{"formula": "ScCuSe₂", "sg": "P-42₁m", "xc": "optB88-vdW", "formation enthalpy [eV/atom]": -1.15}
{"formula": "CaCu₂As₂", "sg": "P-3m1", "xc": "r²SCAN", "ρ0λ along c [10⁻¹⁶ Ω m²]": 33.64}
{"formula": "K₂Na₂TiTe₄", "sg": "C222", "xc": "GGA-PBEsol", "computed direct band gap [eV]": 1.137}
{"formula": "ordered Cd₀.₅Zn₀.₅Se₀.₂₅Te₀.₇₅", "sg": "P3m1", "xc": "r²SCAN", "unit-cell parameter a [angstrom]": 4.384, "unit-cell edge length c [angstrom]": 14.56, "volumetric mass density [g/cc]": 5.598, "mean nearest-neighbour (NN) spacing [angstrom]": 2.657}
{"formula": "beta-WB", "sg": "Cmcm", "case": "+2.4% uniaxial strain along [010], other dimensions held", "xc": "PET-OMat-S (machine-learned potential)", "strain-induced change in total energy [meV atom⁻¹]": 8.490, "uniaxial stress σ (positive in tension) [GPa]": 10.28}
{"formula": "In₂Au₄PBi", "sg": "I4/mmm", "xc": "r²SCAN", "GH [GPa]": 14.04, "polycrystalline Young's modulus (Hill) [GPa]": 39.87, "Poisson's ratio from the Hill-averaged bulk and shear moduli": 0.420}
{"formula": "CsRb2SbF6", "sg": "R3", "xc": "GGA-PBEsol", "bulk modulus [GPa]": 20}
{"formula": "LiGaS₂", "sg": "P-4m2", "case": "on the lattice of LiInS2", "expt.": "unstrained LiGaS2 (Pna21): band gap = 3.93 eV (300 K, optical absorption)", "xc": "PBEsol+D3(BJ)", "computed direct band gap [eV]": 1.631}
{"formula": "ordered GaTe₀.₅S₀.₅", "sg": "P6₃mc", "case": "+2.4% biaxial strain in the (0001) plane", "xc": "DSH", "computed direct band gap [eV]": 1.720}
{"formula": "In2GeO", "sg": "I-42d", "xc": "HSE06", "bulk modulus [GPa]": 71}
{"formula": "ScInS₂", "sg": "R-3m", "xc": "MACE-MPA-0 (machine-learned potential)", "wavenumber of the lowest-lying optical phonon at the Brillouin zone centre (negative if imaginary) [1/cm]": 44.18}
{"formula": "SiO2", "sg": "Pnma", "expt.": "SiO2 (P42/mnm): optical gap = 8.75 eV (single crystal, 290 K, optical absorption threshold)", "xc": "GGA-PBEsol", "computed direct band gap [eV]": 5.880}